First-principles data

[r²SCAN] UFe5Si3 in P4/mmm: volume = 14 Å³/atom
[r2SCAN+U] AgCuCoF6 in #163: volume = 13 Å³/atom
[r²SCAN] LaTaN3 in #12: volume = 16 Å³/atom
[r²SCAN] Y4C2Sb in Cmcm: volume = 22 Å³/atom
[r²SCAN] Ba2CaZn2 in P4/mbm: volume = 37 Å³/atom
[r²SCAN] MnAl3 in Pnma: volume = 15 Å³/atom
[r2SCAN+rVV10] Cs8Au3I4 in #12: volume = 56 Å³/atom
[vdW-DF3-opt2] Cd2Re2O7 in Fd-3m: volume = 12 Å³/atom; vs experiment: volume = 12.13 Å³/atom (diffraction)
[r2SCAN+rVV10] Ca6NiAs2 in #189: volume = 26 Å³/atom
[MS2] Rh2TiSn in #139: volume = 15 Å³/atom
[r²SCAN] Li4Pu3TiS8 in #12: volume = 20 Å³/atom
[r2SCAN+U] Ag3CoF7 in #1: volume = 14 Å³/atom
[r2SCAN+U] NaCl-type samarium monosulfide, 4f electrons in the valence: volume = 27 Å³/atom; vs experiment: volume = 23.15 Å³/atom (diffraction)
[MS2] zirconium trichloride in #193: volume = 30 Å³/atom; vs experiment: ZrCl3 (C2/m): volume = 40.84 Å³/atom (diffraction)
[r2SCAN+U] YVO3 in #14: volume = 11 Å³/atom; vs experiment: YVO3 (Pnma): volume = 11.14 Å³/atom (diffraction)
[r²SCAN] NaPuWMoO8 in #82: volume = 13 Å³/atom